DFT results

ordered Mg0.75Zn0.25O [C2/c], neutral Zn_Mg defect (site 2 of 2), calculated in a cell of 32 atoms by HSE06 → calculated largest eigenvalue gap in the neighborhood of the Fermi level 4.801 eV, calculated ε(lowest unoccupied) − ε(highest occupied) 4.801 eV
6H-SiC [P63mc], Li substituting for Si (site 1 of 3), 1 in 24 by r2SCAN (remark: doubtful: the moment doesn't fit the electron count, so bands are partly filled on this k-mesh) → calculated largest eigenvalue gap in the neighborhood of the Fermi level 0.720 eV, calculated ε(lowest unoccupied) − ε(highest occupied) 0.000 eV; vs expt.: undoped SiC (6H, P63mc): band gap 3.0 eV (298 K)
CsLiCl2 [P4/nmm] by PBEsol+SOC → calculated largest eigenvalue gap in the neighborhood of the Fermi level 5.034 eV, calculated ε(lowest unoccupied) − ε(highest occupied) 5.034 eV
Zr3Ti2S10 [P-1], Se substituting for S (site 2 of 5), 1 in 20 by HSE06+D3(BJ) → calculated largest eigenvalue gap in the neighborhood of the Fermi level 1.212 eV, calculated ε(lowest unoccupied) − ε(highest occupied) 1.212 eV
ScGeSbTe4 [P1], neutral V_Te defect (next to 1 Ge, 1 Sb and 2 Sc), calculated in a cell of 28 atoms by HSE12 → calculated largest eigenvalue gap in the neighborhood of the Fermi level 0.322 eV, calculated ε(lowest unoccupied) − ε(highest occupied) 0.322 eV
ordered Ga2.5Al0.5N2P [P3], neutral V_P defect (next to 4 Ga), calculated in a cell of 36 atoms by PBEsol → calculated largest eigenvalue gap in the neighborhood of the Fermi level 0.744 eV, calculated ε(lowest unoccupied) − ε(highest occupied) 0.000 eV
LiNbO2 [P63/mmc], Ta substituting for Li, 1 in 8 by r2SCAN+D3(BJ)-ATM → calculated largest eigenvalue gap in the neighborhood of the Fermi level 1.236 eV, calculated ε(lowest unoccupied) − ε(highest occupied) 0.000 eV
spinel ZnGa2O4 [Fd-3m], Se_Zn defect, 12.5% Se-doped by vdW-DF3-opt2 (remark: doubtful) → calculated largest eigenvalue gap in the neighborhood of the Fermi level 1.437 eV
TiS3 [P21/m], Zr_Ti defect, substitution level 1/8 by r2SCAN+D3(BJ) → calculated largest eigenvalue gap in the neighborhood of the Fermi level 0.620 eV, calculated ε(lowest unoccupied) − ε(highest occupied) 0.620 eV; vs expt.: TiS3 (P21/m): optical gap 1.07 eV (at an unstated temperature, from the photocurrent's spectrum, on interconnected ribbons)
Ge3STe2 [P1], neutral Te vacancy (site 2 of 4), 48-atom cell by BEEF-vdW → calculated largest eigenvalue gap in the neighborhood of the Fermi level 0.272 eV, calculated ε(lowest unoccupied) − ε(highest occupied) 0.000 eV
tetragonal KBH4 by HSE06 → calculated largest eigenvalue gap in the neighborhood of the Fermi level 7.433 eV, calculated ε(lowest unoccupied) − ε(highest occupied) 7.433 eV
BaB2GeO6 [R-3], Ga substituting for Ge, 1 in 7 by HSE06 → calculated largest eigenvalue gap in the neighborhood of the Fermi level 5.567 eV, calculated ε(lowest unoccupied) − ε(highest occupied) 0.253 eV, M_tot per cell 1 μB, maximum local spin moment 0.084 μB
wurtzite ZnS, Ag_Zn defect, substitution level 1/18 by HSE12s → calculated largest eigenvalue gap in the neighborhood of the Fermi level 2.984 eV, calculated ε(lowest unoccupied) − ε(highest occupied) 0.000 eV, maximum local spin moment 0.152 μB; vs expt.: undoped ZnS (2H, P63mc): band gap 3.91 eV (2 K, gap at Gamma)
Ba2V3O9 [P21] by r2SCAN+D3(BJ)-ATM → calculated largest eigenvalue gap in the neighborhood of the Fermi level 1.350 eV, calculated ε(lowest unoccupied) − ε(highest occupied) 0.819 eV
Na3POS3 [Cmc21], N_O defect, substitution level 1/4 by LDA (remark: doubtful) → calculated largest eigenvalue gap in the neighborhood of the Fermi level 1.877 eV
Rb2RhCo2S4 [Fmmm], Pd_Co defect, substitution level 1/8 by evGW0@r2SCAN → calculated largest eigenvalue gap in the neighborhood of the Fermi level 0.569 eV, calculated ε(lowest unoccupied) − ε(highest occupied) 0.569 eV
RbK3Na2As2 [P3m1] by DSH → calculated largest eigenvalue gap in the neighborhood of the Fermi level 1.152 eV, calculated ε(lowest unoccupied) − ε(highest occupied) 1.152 eV
rhombohedral BiAlO3 [R3c], Pt substituting for Al, 1 in 8 by vdW-DF → calculated largest eigenvalue gap in the neighborhood of the Fermi level 2.003 eV, calculated ε(lowest unoccupied) − ε(highest occupied) 0.000 eV
Pb3SnS4 [Pmn21], Se_S defect (site 2 of 3), substitution level 1/16 by r2SCAN0 → calculated largest eigenvalue gap in the neighborhood of the Fermi level 1.547 eV, calculated ε(lowest unoccupied) − ε(highest occupied) 1.547 eV
Mg3MoO6 [R3] by HSE06 → calculated largest eigenvalue gap in the neighborhood of the Fermi level 3.850 eV, calculated ε(lowest unoccupied) − ε(highest occupied) 3.850 eV
SrSc2O4 [Cmcm] by HSE06 → calculated largest eigenvalue gap in the neighborhood of the Fermi level 4.464 eV, calculated ε(lowest unoccupied) − ε(highest occupied) 4.464 eV
CaCrF5 [C2/m], Mn substituting for Cr (site 1 of 2), 1 in 4 by HSE06 → calculated largest eigenvalue gap in the neighborhood of the Fermi level 3.691 eV, calculated ε(lowest unoccupied) − ε(highest occupied) 3.691 eV, M_tot per cell 1 μB, maximum local spin moment 3.759 μB
chalcopyrite CdGeP2, N_P defect, substitution level 1/16 by DD-RSH-CAM → calculated largest eigenvalue gap in the neighborhood of the Fermi level 1.296 eV, calculated ε(lowest unoccupied) − ε(highest occupied) 1.296 eV; vs expt.: undoped CdGeP2 (chalcopyrite, I-42d): band gap 1.8 eV (298 K)
ScGaO3 [R3], neutral Ga_Sc defect (site 1 of 2), calculated in a cell of 40 atoms by PBEsol → calculated largest eigenvalue gap in the neighborhood of the Fermi level 3.822 eV, calculated ε(lowest unoccupied) − ε(highest occupied) 3.822 eV
cubic antiperovskite Ca3GeO [Pm-3m] by HSE12s → calculated largest eigenvalue gap in the neighborhood of the Fermi level 0.478 eV, calculated ε(lowest unoccupied) − ε(highest occupied) 0.478 eV; vs expt.: Ca3GeO (Imma): optical gap 0.8 eV (from a Tauc plot for a direct gap, at room temperature, by diffuse reflectance, on a pressed powder)
tetragonal PbTiO3 [P4mm], V substituting for Ti, 25% V by evGW0@r2SCAN → calculated largest eigenvalue gap in the neighborhood of the Fermi level 2.049 eV, calculated ε(lowest unoccupied) − ε(highest occupied) 2.049 eV
BaLaCuS3 [Pnma], Zn substituting for Cu, 1 in 8 by optPBE-vdW → calculated largest eigenvalue gap in the neighborhood of the Fermi level 1.135 eV, calculated ε(lowest unoccupied) − ε(highest occupied) 0.000 eV
Ag2CuTaTe4 [P-42m], Cd_Cu defect, substitution level 1/4 by LDA → calculated largest eigenvalue gap in the neighborhood of the Fermi level 1.124 eV, calculated ε(lowest unoccupied) − ε(highest occupied) 0.000 eV
zircon-type LaVO4, Zn_V defect, substitution level 1/6 by r2SCAN+rVV10 → calculated largest eigenvalue gap in the neighborhood of the Fermi level 2.731 eV, calculated ε(lowest unoccupied) − ε(highest occupied) 0.073 eV; vs expt.: undoped LaVO4 (monoclinic monazite, P21/c): band gap 3.5 eV (powder)
AuAlS2 [P2/c], neutral Al-on-Au antisite, 32-atom cell by HSE06 → calculated largest eigenvalue gap in the neighborhood of the Fermi level 0.502 eV, calculated ε(lowest unoccupied) − ε(highest occupied) 0.192 eV
CsCdTlCl6 [P312] by LDA → calculated largest eigenvalue gap in the neighborhood of the Fermi level 2.338 eV, calculated ε(lowest unoccupied) − ε(highest occupied) 2.338 eV
GaAs [P42/mnm], Bi_As defect, substitution level 1/16 by r2SCAN → calculated largest eigenvalue gap in the neighborhood of the Fermi level 0.754 eV, calculated ε(lowest unoccupied) − ε(highest occupied) 0.754 eV; vs expt.: undoped GaAs (sphalerite, F-43m): band gap 1.42 eV (298 K)